DFT results

crystal	symmetry	case	method	remark	result	experiment
Ba4Al2Ge2AsP	Pm, No. 6	-	MACE-MPA-0 (machine-learned potential)	doubtful: it relaxed to a cell whose proportions differ from the given one's by over 8%	bulk modulus 35 GPa	-
aluminum tantalum niobium oxide (Al2TaNbO8)	P2, No. 3	-	r2SCAN	-	mean electron effective mass 2.04 electron masses	-
Ga5Al3Te3Se5	P3m1, No. 156	at 1 gigapascals	MVS	-	hole mass (harmonic mean over directions) 0.393 m_e	-
tantalum carbide (Ta4C5)	I4/m, No. 87	-	SOGGA	doubtful: it includes the strain energy of another functional's geometry	formation energy -0.12 eV per atom	-
C8H5ClP4	P-1, No. 2	-	r2SCAN+D3(BJ)	-	mean electron effective mass 1.70 electron masses	-
Ta4RuCo7	P2/m	+2.4% biaxial strain in the (001) plane	r2SCAN	-	density of states within about 0.4 eV of the Fermi level 1.021 states/eV per atom; spin polarisation near the Fermi level -6.04 %; largest spin moment on one atom 1.591 μB	-
SrLi2O2	I41/amd	-	MACE-MPA-0 (machine-learned potential)	without LO-TO splitting	highest zone-center phonon frequency 732 cm⁻¹	-
intermetallic Pd5Mg	P-62m, No. 189	-	HSE06	-	calculated band gap 0.00 eV	-
AgIrS2	P-3m1	-	HISS	without LO-TO splitting	highest zone-center phonon frequency 351 cm⁻¹	-
PbB2S4	I422, No. 97	lattice parameters set to PbB2Se4 values	PBEsol	-	elastic constant C44 -2.85 GPa	-
Zn3SSeTe	Imm2, No. 44	-	Stillinger-Weber (force field)	-	lowest optical phonon at the zone centre (negative if imaginary) 88.56 cm⁻¹	-
Hf3Si3N8	R3, No. 146	biaxial ε_∥ = +4.5%, (0001) plane	PET-OMAD-S (machine-learned potential)	-	energy relative to the unstrained cell 32.12 meV/atom; mean in-plane stress, positive in tension 7.758 GPa	-
Ca2SbTaO6	R-3, No. 148	at 6 gigapascals	PET-OMAD-S (machine-learned potential)	without LO-TO splitting	highest zone-center phonon frequency 752 cm⁻¹	-
cobalt carbide (Co2C)	P-31m, No. 162	-	r2SCAN	-	volume 8.9 Å³ per atom	Co2C (Pnnm): volume = 9.38 Å³/atom (diffraction)
ZrNbCN	Pmma, No. 51	biaxial ε_∥ = -0.5%, (001) plane	PBEsol	-	volume 11.3 Å³ per atom	-
Mg2Mn3S2Te3	R3m, No. 160	-	PBEsol	-	largest spin moment on one atom 4.328 μB	-